Simulation summary

Within DFT (LDA), Co₂Pt₃Ni (C2/m, no. 12) (-1.5% biaxial strain in the (001) plane) is found to have a theoretical E_gap of 0.0 eV.

Within DFT (PBEsol), TiNiAl₂ (Fm3̄m, no. 225) is found to have a total magnetic moment per atom of 0.0 μB per atom.

HfSnO₄ (Cmmm, no. 65) (on the lattice of HfGeO4) was studied in DFT (LDA), where its theoretical minimum direct energy gap equals 3.285 eV.

Within DFT (LDA), Hf₃SnO₈ (Amm2, no. 38) (+3.6% biaxial strain in the (001) plane, other dimensions held) is found to have an energy relative to the unstrained structure of 50.02 meV per atom and a ⟨σ_∥⟩ (tension positive) of 19.65 GPa.

Sr3HfTi2O9 (Cmmm) (-2% biaxial strain in the (001) plane) was studied in MACE-MPA-0 (machine-learned potential), where its volume per atom equals 13 Å³ per atom.

Pb₂TiSnO₆ (P4mm, no. 99) (-3.6% uniaxial strain along [001]) was studied in DFT (LDA), where its average Poisson strain equals 0.907 %.

Cd₂SSe (P3m1, no. 156) was studied in SevenNet-0 (machine-learned potential), where its E_f equals -0.6 eV per atom.

SnGeO4 (Cmmm) (-2% biaxial strain in the (001) plane) was studied in PET-OMat-S (machine-learned potential), where its softest optical mode frequency at q = 0 (negative if unstable) equals 90.15 cm-1.

RuWO5 (I4mm) was studied in DFT (PBE), where its volume per atom equals 17 Å³ per atom.

GeSi₅ (Cm, no. 8) was studied in PET-OMAD-S (machine-learned potential), where its volume per atom equals 22 Å³ per atom.

Hf2RuNiSi2 (R-3m) (at 1.5 GPa) was studied in DFT (LDA), where its volume per atom equals 16 Å³ per atom.

GaB₂N₂P (P3m1, no. 156) was studied in DFT (PBEsol) (remark: doubtful), where its ε(0) equals 11.

In₂GaAlP₄ (I4̄, no. 82) was studied in DFT (PBEsol), where its mass per unit volume equals 4.136 g cm⁻³, its mean NN distance equals 2.407 Å, its lattice constant a equals 5.665 Å, its c-axis length equals 11.26 Å and its avg. NN distance at the P site (4 neighbors) equals 2.451 Å.

Within PBE+D3(BJ), KYScTaO₆ (P4mm, no. 99) is found to have a mass per unit volume of 5.726 g cm⁻³, a mean NN distance of 2.118 Å, a lattice constant a of 3.987 Å, a c-axis length of 8.206 Å and an avg. NN distance at the Sc site (5 neighbors) of 2.051 Å.

Within optB88-vdW, WReS2Se2 (P3m1) is found to have an E_f of -0.5 eV per atom.

bcc In (-1% uniaxial strain along [111]) was studied in BLYP, where its volume per atom equals 31 Å³ per atom. In the lab, unstrained In (I4/mmm) shows a volume of 26.02 Å³/atom (diffraction).

Within PET-OMat-S (machine-learned potential), SrBaTi₂O₆ (P4/mmm, no. 123) (+2% biaxial strain in the (001) plane) is found to have a volume per atom of 13 Å³ per atom.

Within WC, AgCuNiIn (F4̄3m, no. 216) is found to have a density of states within about 0.2 eV of the Fermi energy of 0.454 states/eV per atom and a mean carrier speed at the Fermi energy of 7.951 10⁵ m/s.

KNbO3 (Amm2) (+2.25% shear strain between [100] and [010]) was studied in GW (G0W0@PBE), where its theoretical minimum direct energy gap equals 4.059 eV.

Within PET-OMat-S (machine-learned potential), Ge₃Si (P4̄m2, no. 115) (+1.5% uniaxial strain along [100], other dimensions held) is found to have an energy relative to the unstrained structure of 2.048 meV per atom and a tension-positive uniaxial stress of 1.893 GPa.

Within PBE+D3(BJ), CdHgCl4 (C2/m) is found to have a directional harmonic mean hole mass ⟨1/m_h*⟩⁻¹ of 1.280 m_0, a Voigt–Reuss–Hill shear modulus of 7.60 GPa, a Hill-averaged Young's modulus of 20.33 GPa and an isotropic Poisson ratio (VRH) of 0.338.

WNb (Cmmm) (on the lattice of TaNb) was studied in DFT (PBEsol), where its density of states within about 0.2 eV of the Fermi energy equals 0.723 states/eV per atom, its mean carrier speed at the Fermi energy equals 6.611 10⁵ m/s, its Voigt–Reuss–Hill shear modulus equals 60.03 GPa, its Hill-averaged Young's modulus equals 162.7 GPa, its isotropic Poisson ratio (VRH) equals 0.355 and its longitudinal wave speed c_L in a polycrystal equals 4.524 km/s.

Within PBE+D3(BJ), Na2SO (P31m) is found to have a directional harmonic mean hole mass ⟨1/m_h*⟩⁻¹ of 2.881 m_0.

Within DFT (PBE), a sheet of GeS (-2% biaxial strain in its plane) is found to have a mean NN distance of 2.427 Å, a vertical distance between the top and bottom atoms of 2.572 Å, a shortest center-to-vertex distance in the S coordination polyhedron of 2.427 Å and a distance from sulfur to the furthest atom in its first coordination sphere of 2.452 Å.